We ran SevenNet-0+D3(BJ) (machine-learned potential) on orthorhombic CaMgSeS (Amm2) and found that its volume is 23.2 Å³ per atom.
We ran LC-ωPBE on LiNbPtHg (F-43m) and found that its volume is 15.4 Å³ per atom.
When CdHgTe2 (Pmm2) is calculated with r²SCAN+rVV10, the volume is 34.7 Å³ per atom.
When α-As2Te3 (C2/m) (+1% biaxial strain in the (001) plane) is calculated with HSE06+D3, the volume is 28.9 Å³ per atom. Experimentally, unstrained As2Te3 (C2/m) has a volume of 28.45 Å³/atom (diffraction).
When CrMoNi8 (P4/m) is calculated with r²SCAN+rVV10, the volume is 10.8 Å³ per atom.
We ran SevenNet-l3i5 (machine-learned potential) on monoclinic SiGe$_{4}$C (Cm) (remark: doubtful: it relaxed to a cell whose proportions differ from the given one's by over 8%) and found that its volume is 18.6 Å³ per atom.
We ran PBEsol on trigonal Ta$_{2}$CO (P-3m1) and found that its volume is 11.1 Å³ per atom.
We ran PBEsol on rhombohedral In$_{5}$Ga$_{2}$As$_{3}$Bi$_{4}$ (R3m) and found that its volume is 31.9 Å³ per atom.